DFT results

1. diamond-cubic Ge in No. 227: PET-OMat-S (machine-learned potential) shear modulus (VRH average) 41.99 GPa, modulus of elasticity (Hill average) 100.6 GPa, elastic constant C11 95.89 GPa, elastic constant C12 35.36 GPa, elastic constant C44 52.29 GPa, polycrystalline Poisson's ratio ν (Hill average) 0.198; vs observed: shear modulus 54.8 GPa, Young's modulus 131.6 GPa (isotropic aggregate from single-crystal data), C11 129.2 GPa (diamond, single crystal), C12 48.3 GPa (diamond, 300 K), C44 67 GPa (diamond, single crystal), Poisson's ratio 0.278 (close to -s12/s11, cube-axis value)
2. Ga4ZnMgO8 in No. 216, neutral Ga monovacancy, 28-atom cell: PBEsol average outward relaxation of the first-neighbor shell around the defect 0.192 angstrom, maximum change in position of a host atom 0.224 angstrom
3. Ta2O5 in Cmmm, (010) surface, 13.0 Å film: PBEsol computed band gap 0.9 eV; vs observed: bulk Ta2O5 (phase not stated): band gap 4.0 eV (approximate)
4. HfNb2TaC3 in No. 160: PBE volume per atom 13 Å³ per atom
5. chalcopyrite CuGaSe2 in I-42d: PBEsol cell parameter a 5.575 angstrom, lattice parameter c 11.08 angstrom; vs observed: a = 5.614, c = 11.022 Å (chalcopyrite, X-ray diffraction)
6. In4Ga4As4Bi3Sb in R3m: PET-OMat-S (machine-learned potential) Debye temperature from elastic constants 208.8 K
7. zinc-blende Si0.5Ge0.5, (110)-oriented surface, 4.0 Å film, hydrogen-capped: LDA CBM depth below vacuum 2.9 eV
8. orthorhombic BaH2, (001)-oriented surface, 11.6 Å film: PBE CBM depth below vacuum 1.1 eV
9. Al2YLaO6 in No. 123: PBEsol volume per atom 10 Å³ per atom
10. AlGa3In2N6 in No. 156, neutral In monovacancy (site 1 of 2), 36-atom cell: B3LYP net spin magnetization integrated over the cell 3 μ_B, largest local spin magnetic moment μ_spin 0.534 μ_B
11. Ge2SSe in P21/m, sheet, 4 layers: LDA VBM depth below vacuum 4.9 eV; vs observed: Ge2SSe (alloy, Pnma): ionisation energy 5.6 eV (XPS)
12. Al2GaInO6 in No. 146, Zn on the Ga site, 1 in 4: PBEsol largest local spin magnetic moment μ_spin 0.095 μ_B
13. ordered Sn0.25Si0.25Ge0.5 in No. 156, Sb on the Sn site, 1 in 9: SCAN (remark: doubtful: it includes the strain energy of another functional's geometry) ΔE_sub 0.4 eV
14. ordered Sn1.5Si1.5N4 in No. 174, neutral N monovacancy (next to 2 Si), 28-atom cell: PBEsol (remark: doubtful) net spin magnetization integrated over the cell 0.333 μ_B, largest local spin magnetic moment μ_spin 0.018 μ_B
15. Cs2SnBr5Cl in I4mm: LDA (remark: doubtful) hole effective mass mh* harmonically averaged over directions 0.928 mₑ
16. GePtS2Se2, atomically thin sheet: HSE06 computed widest gap in the density of states around EF 1.897 eV, computed ε(lowest unoccupied) − ε(highest occupied) 1.897 eV